formula	space group	system	functional	remark	result	experimental value
LiSc₂TaO₆	R3	-	AM05	doubtful: it includes the strain energy of another functional's geometry	formation energy -3.1 eV per atom	-
AuAg	Pmmn	-	DFT-PBEsol	-	electron-phonon coupling constant λ 0.194; electrons' mean free path at 300 K 30.90 nm	-
Mg2Zn2CdS5	Cm	-	DFT-r2SCAN	-	electron effective mass 0.23 electron masses	-
TiPtO₄	I4₁md	-	DFT-r2SCAN	-	lowest optical phonon at the zone centre (negative if imaginary) 107.4 cm⁻¹	-
LuScTa₂O₈	C2	-	DFT-PBEsol	-	static dielectric constant 25	-
Nb (columbium)	Fddd	under 6 GPa pressure	PET-MAD-S 1.6 (machine-learned potential)	without LO-TO splitting	highest zone-center phonon 215 cm⁻¹	-
TaNbCuAl₃	R3m	under uniaxial strain of +1% in the [11̄00] direction	DFT-r2SCAN	-	mean transverse strain -0.175 %	-
WMo₃C₄	Pmm2	-	DFT-HSE06	-	formation energy -0.2 eV per atom	-
MgCd2Hg2Se5	I-4m2	-	AK13	-	computed band gap 1.2 eV	-
RbNaMg₂P₂	P4mm	-	optB88-vdW	-	hole mass (harmonic mean over directions) 0.738 m_e	-
Sr₂Cr₃As₂O₂	I4̄m2	under 4 GPa pressure	DFT-PBEsol	-	density of states within about 0.2 eV of the Fermi level 0.398 states/eV per atom; spin polarisation near the Fermi level 35.22 %; largest spin moment on one atom 2.601 μB	Sr2Cr3As2O2 (I4/mmm) at ambient pressure: ordered moment = 3.1 μB (for Cr, 4 K, neutron powder diffraction)
Na2CdSnO4	I-4	-	DFT-HSE06	-	computed smallest direct gap 3.135 eV	-
HfZrAl	P6₃/mmc	-	PET-OMat-S (machine-learned potential)	-	elastic constant C44 60.61 GPa; Poisson's ratio (Hill average) 0.245; longitudinal speed of sound in a polycrystal 4.752 km/s; transverse speed of sound in a polycrystal 2.761 km/s; elastic Debye temperature 334.4 K	-
CoAu3	R-3m	-	PET-OMat-S (machine-learned potential)	-	elastic constant C44 15.25 GPa; Poisson's ratio (Hill average) 0.437; longitudinal speed of sound in a polycrystal 3.095 km/s; transverse speed of sound in a polycrystal 1.034 km/s; elastic Debye temperature 137.7 K	-
TaNbMn	Ima2	-	WC	-	density of states within about 0.4 eV of the Fermi level 1.159 states/eV per atom	-
Mg₂AuInSe₄	Cm	-	DFT-HSE06	-	formation energy -0.9 eV per atom	-
MgTi2Cr	P4/mmm	on the lattice of MgTi2Mo	DFT-HSE06	without LO-TO splitting	highest zone-center phonon 330 cm⁻¹	-
SnGe₅	Imm2	-	GFN1-xTB (tight binding)	without LO-TO splitting	highest zone-center phonon 243 cm⁻¹	-
MgHf₃N	Pm3̄m	-	N12	-	bulk modulus 150 GPa	-
Cs₄LiI₅	R3̄m	-	DFT-PBEsol	-	formation energy -1.6 eV per atom	-
ZnGeSe₃	R3̄	-	DFT-PBEsol	-	formation energy -0.3 eV per atom	-
La₂AsSb	P4/mmm	-	PET-OMat-S (machine-learned potential)	without LO-TO splitting	highest zone-center phonon 145 cm⁻¹	-
MgLa₂	Cmcm	(001) in-plane biaxial strain of +1%	SevenNet-l3i5 (machine-learned potential)	-	energy relative to the unstrained cell 1.045 meV/atom; mean in-plane stress, positive in tension 0.499 GPa	-
Hf₄VRu	P4/mmm	-	HSE12s	not the ground state	magnetic moment 0.7 μB per atom	-